Simulation summary

Crystal  Symmetry  Case  Functional  Remark  Result  experiment
BiBr3  R-3c  -  DFT-r2SCAN  -  cell volume per atom 35 A^3/atom  BiBr3 (C2/m): volume = 36.37 Å³/atom (diffraction)
Co3RuBe4  Fmm2  -  DFT-r2SCAN  -  computed energy gap 0.0 eV  -
CaCuO2  Cmcm  carriers: holes  DFT-HSE06  without spin-orbit coupling  HSE06 hole effective mass along the lightest direction 0.45 m_e; mh* in the heaviest direction (HSE06) 24.99 m_e; hole density-of-states effective mass (HSE06) 2.97 m_e; assured hole DOS mass mdh calculated with the HSE06 hybrid functional 2.97 m_e; Nv*K* for holes (HSE06) 4.4; assured p-type complexity factor at the HSE06 level 4.4  -
Mo2C8O2NCl4  Amm2  -  DFT-PBEsol  -  cell volume per atom 15 A^3/atom  -
Cu2BeSiSe4  Pmn21  -  DFT-r2SCAN  -  compression modulus 75 GPa  -
B2 HfPt  Pm-3m  -  DFT-r2SCAN  -  net magnetization 0.0 μB/atom  -
YCBr  C2/m  spin-orbit: if heavy  isotropic Eliashberg theory in r2SCAN  -  superconducting transition temperature from isotropic Eliashberg theory 6.1 K  superconducting temperature = 5.04 K
Ca6As2Se3  C2/m  bands: hse06, direction: fastest, kelvin: 300, field: 100, length: 50  ensemble Monte Carlo (on r2SCAN's valleys corrected by HSE06)  -  electron vd,max 1.00 10⁷ cm/s; field strength at which the electron drift velocity rises to 90% of its maximum 76 kV/cm; drift velocity of electrons in an electric field of 100 kV/cm 0.99 10⁷ cm/s; ensemble-averaged electron energy at a field strength of 100 kV/cm 0.128 eV; electron ⟨v⟩ over the first 50 nm travelled at F = 100 kV/cm 1.01 10⁷ cm/s; electron drift mobility in the field direction from Monte Carlo simulation 190 cm² V⁻¹ s⁻¹  -
Ca3MgB8O16  Pc  -  DFT-HSE06  -  computed Eg^dir 7.69 eV  -
β-InSe  P63/mmc  -  r2SCAN+rVV10  -  max. principal κL (300 K, BTE, r2SCAN) 12.11 W/mK  -
AlSb  F-43m  temperature: 600  Boltzmann equation in r2SCAN+rVV10  -  BTE-calculated mean phonon thermal conductivity κph at 600 K using the r²SCAN functional 22.90 W/mK; minimum principal component of κph(600 K) from the BTE at the r²SCAN level 22.90 W/mK; κL,max/κL,min at 600 K (r2SCAN, BTE) 1.00; mean relative spectral width of the phonon modes at 600 K from Boltzmann transport theory at the r²SCAN level 0.62 %; off-diagonal fraction κOD/κL at 600 K (BTE, r2SCAN) 0.78 %  -
Ag2CuVO4  P1  -  r2SCAN+rVV10  -  compression modulus 91 GPa  -